Calculated properties

GGA-PBEsol run on orthorhombic Zn3BeSe3Te (Pmm2, No. 25) finished: lowest optical phonon at the zone centre (negative if imaginary) = 49.61 cm⁻¹
HSE06 hybrid DFT run on orthorhombic Na4FrBr5 (Immm, No. 71) finished: calculated smallest direct gap = 4.870 eV
PBEsol+DMFT run on Ta2Ni (Fmmm) finished: largest lasting moment of a d shell in the paramagnet = 0.065 μB, largest instantaneous moment of a d shell = 1.044 μB, mass enhancement of the quasiparticles = 1.093
HSE06 hybrid DFT run on monoclinic LaSrO4 (Cm, No. 8), (100) biaxial strain, ε = +2.25% finished: calculated band gap = 0.00 eV
r2SCAN meta-GGA run on PdRh3 (P-6m2) finished: density = 12.25 g/cm³, mean distance to the nearest neighbour = 2.673 Å, lattice constant a = 2.712 Å, lattice constant c = 8.829 Å, mean distance from the Pd site to its 12 nearest neighbours = 2.733 Å
r2SCAN meta-GGA run on tiemannite (mercury(II) selenide), uniaxially strained by -1% along [111] (remark: without LO-TO splitting) finished: top optical phonon = 117 cm⁻¹ [experiment: unstrained HgSe (F-43m): highest zone-centre phonon 132 cm⁻¹ (far-infrared reflectivity)]
DD-r²SCANH run on tetragonal NbK2RbO4 (I-42m, No. 121) finished: calculated smallest direct gap = 7.367 eV
revTPSS run on rhombohedral SnB2TiO6 (R-3, No. 148) finished: volume = 11.2 Å³ per atom
HSE06 hybrid DFT run on Gd3AlC (Pm-3m), -3.6% biaxial strain in the (001) plane, other dimensions held finished: net moment = 4.24 μB per atom
HSEsol+SOC run on chalcopyrite zinc germanium diphosphide (I-42d, No. 122), (110) biaxial strain, ε = -1% finished: calculated band gap = 1.76 eV [experiment: unstrained ZnGeP2 (chalcopyrite, I-42d): band gap 2.2 eV (298 K)]
PET-OMat-S (machine-learned potential) run on monoclinic Sn2GeSi (C2, No. 5), uniaxially strained by +1.2% along [100] finished: volume = 28.8 Å³ per atom
CHGNet 0.3.0 (machine-learned potential) run on rhombohedral Lu2AsBi (R-3m, No. 166) finished: volume = 26.4 Å³ per atom